Calculated properties

Calculations on In12GeBi3 [P4/mmm] with r2SCAN yield a mean Bader charge (In) of 0.11 e, a mean Bader charge (Ge) of -0.39 e and a mean Bader charge (Bi) of -0.29 e.
Calculations on triclinic C₁₂H₁₄N₂O [P1̄] with r2SCAN+rVV10 shifted to the HSE06 gap yield a refractive index at 589 nm (at 50° from a) of 1.57, a refractive index at 589 nm (at 23° from c) of 1.98 and a refractive index at 589 nm (at 35° from b) of 2.22.
With HSE06, we obtain for rhombohedral chromium(III) bromide a calculated band gap of 2.98 eV. Measurements on it find an optical gap of 1.68 eV (4.2 K, optical absorption).
With r2SCAN, we obtain for U4Re7Si6 [Im-3m] a plasma frequency of 2.31 eV, a rms Fermi velocity of 2.64 ×10⁵ m/s, a resistivity times mean free path of 29.5 ×10⁻¹⁶ Ω m² and a spin polarisation of current of -51 %.
With r2SCAN, we obtain for rhombohedral Cu₂SeY₂ [R3̄m] a bulk modulus of 80 GPa.
With r2SCAN, we obtain for monoclinic Au₄Ba₇O [C2/m] an electrons per atom (filled shells, Ba 5p) of 5.9, a band centre from the Fermi level (filled shells, Ba 5p) of -14.41 eV, an electrons per atom (filled shells, Au 5d) of 9.8, a band centre from the Fermi level (filled shells, Au 5d) of -4.70 eV, an electrons per atom (filled shells, O 2p) of 5.3 and a band centre from the Fermi level (filled shells, O 2p) of -3.25 eV.
With r2SCAN, we obtain for tetragonal Ca₂Ge₄MnNi₃ [P4̄m2] an electrons per atom (filled shells, Mn 3d) of 5.6, a band centre from the Fermi level (filled shells, Mn 3d) of -2.96 eV, an electrons per atom (filled shells, Ni 3d) of 8.9, a band centre from the Fermi level (filled shells, Ni 3d) of -2.02 eV, an electrons per atom (filled shells, Ge 4s) of 1.5 and a band centre from the Fermi level (filled shells, Ge 4s) of -8.86 eV.
Calculations on rhombohedral BrH₂Lu [R3̄m] with HSE06 yield a calculated band gap of 2.32 eV.